First-principles data

Crystal & Symmetry & System & Functional & Remark & Result & experiment \\
\hline
thallium vanadium sulfide (Tl₃VS₄) & #217 & on the r2SCAN+rVV10 structure & B3LYP & - & calculated band gap 3.14 eV & optical gap 1.8 eV (optical transmittance edge) \\
rock salt niobium nitride & - & - & vdW-DF-cx & - & bulk modulus 331 GPa & bulk modulus 292 GPa (single crystal, from measured single-crystal elastic constants) \\
CsCl-type TlBr & Pm-3m & - & BEEF-vdW & - & lattice constant a 4.114 Å & a = 3.97 Å (CsCl type, 298 K) \\
body-centered cubic sodium & - & - & DFT-LDA & - & bulk modulus 9 GPa & bulk modulus 7 GPa \\
rock salt sodium chloride & #225 & - & LAK & without LO-TO splitting & highest zone-center phonon 185 cm⁻¹ & NaCl (Fm-3m): highest zone-centre phonon 164 cm⁻¹ (film, far-infrared transmission) \\
hydrogen trititanate (Ti₃O₅(OH)₂) & #12 & on the r2SCAN+rVV10 structure & PBE0 & - & calculated band gap 5.55 eV & Ti3O5(OH)2 (layered trititanate, C2/m): band gap 3.65 eV (nanostructure, UV-vis diffuse reflectance) \\
zinc blende copper(I) chloride & - & - & r²SCAN+D4 & - & TO phonon at Γ 164 cm⁻¹ & zone-centre TO phonon 161 cm⁻¹ (zincblende) \\
neodymium orthoferrite (NdFeO₃) & #62 & - & vdW-DF2 & 4f moments left out & spin moment of Fe 3.56 μB & ordered moment 4.57 μB (orthorhombic perovskite, powder, for Fe, neutron diffraction) \\
BaFeSi₄O₁₀ & #130 & - & HSE06 hybrid DFT & - & calculated band gap 4.37 eV & - \\
Hg₃AsS₄Cl & #186 & on the r2SCAN structure & an optimally tuned hybrid with spin-orbit coupling & - & calculated least direct gap 3.03 eV & - \\
Co2MnGe & Fm-3m & - & DFT (PBEsol) & - & volume 11.3 Å³ per atom & - \\
spinel magnesium chromite & - & - & vdW-DF-cx & in its own antiferromagnetic order & magnetic moment 0.00 μB per atom & - \\